Calculated properties

- TaV3Mn4Co8 (Pm-3m): PBEsol DOS near EF (about ±0.4 eV) 0.863 states/eV per atom, spin polarisation near the Fermi level 25.96 %, maximum spin magnetic moment on a single atom 3.046 μ_B, excess enthalpy over a mechanical mixture of Fm-3m TaMnCo2 and Fm-3m VMnCo2 5.175 meV/atom
- AgCu4 (I4/mmm), (110) slab, 7.5 Å slab: HSE06 (remark: doubtful) DOS near EF (about ±0.2 eV) 0.281 states/eV per atom
- NbV4In (F-43m), neutral antisite vanadium on the indium sublattice, 24-atom cell, μi = μi(pure element): HSE06 (remark: doubtful: it includes the strain energy of another functional's geometry) ΔEf 0.10 eV
- Ba2AgGa4Ge3 (P-4m2), neutral native gallium interstitial, supercell of 30 atoms: MS-B86bl DOS near EF (about ±0.4 eV) 0.341 states/eV per atom
- RbCl2 (I4/mmm), (100) surface, 6.7 Å film: HSE06 E_surf 0.26 J/m2
- hcp metallic silver (P63/mmc), (10-11) slab, 10.9 Å slab: r2SCAN+D3(BJ) DOS near EF (about ±0.2 eV) 0.283 states/eV per atom
- Rh2NiZn3 (P-3m1), gallium at the zinc position (next to 1 Ni, 7 Rh and 6 Zn), 1-in-18 replacement: r²SCAN DOS near EF (about ±0.4 eV) 0.390 states/eV per atom
- Mg3NiIn3Ge2 (P-62m), (10-10) slab, 18.8 Å slab: r2SCAN+rVV10 E_vac − EF 4.04 eV
- Na2BaSiSe4 (I-42m): PET-OMat-S+D3(BJ) (machine-learned potential) lowest Γ-point phonon frequency excluding acoustic modes (imaginary reported as negative) 58.05 1/cm
- SrGa2Al (Pnma), (110) surface, 9.1 Å film: HSE06 DOS near EF (about ±0.2 eV) 0.327 states/eV per atom
- Sr2FeTaO6 (Fm-3m): PBEsol+DMFT (remark: not the ground state) largest persistent d-electron local moment in the paramagnet 4.679 μ_B, maximum equal-time d-shell moment 4.709 μ_B
- 1T-silicon ditelluride, manganese at the silicon position, 1-in-9 replacement: r²SCAN (remark: doubtful) DOS near EF (about ±0.4 eV) 0.325 states/eV per atom, total magnetic moment per cell 2.643 μ_B
- Fe4Zn3, (001) thin film, approximately 10 Å thick, {100} in cubic notation, with silver replacing the outermost zinc: r²SCAN DOS near EF (about ±0.2 eV) 0.724 states/eV per atom, spin polarisation near the Fermi level -60.34 %, maximum spin magnetic moment on a single atom 2.953 μ_B
- copper tetraiodomercurate (P-42m): r²SCAN calculated widest band gap in the vicinity of the Fermi level 1.035 eV, calculated energy of the lowest unoccupied state relative to the highest occupied state 0.560 eV; vs lab value: Cu2HgI4 (I-42m): band gap = 1.96 eV (film, optical measurement)
- Co2AgCu (R-3m): PBEsol formation energy from the elements 0.35 eV per atom
- Ga2Al3N5 (I4/mmm), Zn substituting for Al (site 1 of 2), 1 in 15: DD-RSH-CAM (remark: doubtful) total magnetic moment per cell 0.500 μ_B, maximum spin magnetic moment on a single atom 0.095 μ_B
- Ti3PdAl2, (100) thin film, approximately 10 Å in thickness, {110}-oriented in the parent tetragonal frame, zinc in place of the outermost aluminum: r²SCAN (remark: doubtful) E_vac − EF 3.81 eV
- Ca2AgN (Cmcm), (110) slab, 10.4 Å slab: HISS (remark: doubtful: it includes the strain energy of another functional's geometry) E_surf 1.18 J/m2
- HfZr3CN3 (P4mm), (110) slab, 6.9 Å slab: r²SCAN calculated energy band gap 0.00 eV
- Zr5C4 (R-3m): PBEsol DOS near EF (about ±0.2 eV) 0.413 states/eV per atom, Hill-averaged shear modulus GH 40.51 GPa, polycrystalline Young's modulus (Hill) 112.9 GPa, elastic tensor component C11 364.9 GPa, elastic tensor component C12 110.9 GPa, elastic tensor component C13 87.92 GPa
- Zr4NbNi5Sn5 (R3m), cadmium at the tin position (site 5 of 5), 1-in-15 replacement: BEEF-vdW DOS near EF (about ±0.4 eV) 0.292 states/eV per atom
- SrGaSi (P-6m2), indium at the gallium position, 1-in-8 replacement: MS-B86bl DOS near EF (about ±0.4 eV) 0.355 states/eV per atom
- Nb2V2C3 (C2/m), (001) surface, 14.9 Å film: PBEsol calculated energy band gap 0.00 eV
- TaW5 (C2/m), (100) surface, 19.0 Å film: PBEsol E_surf 4.38 J/m2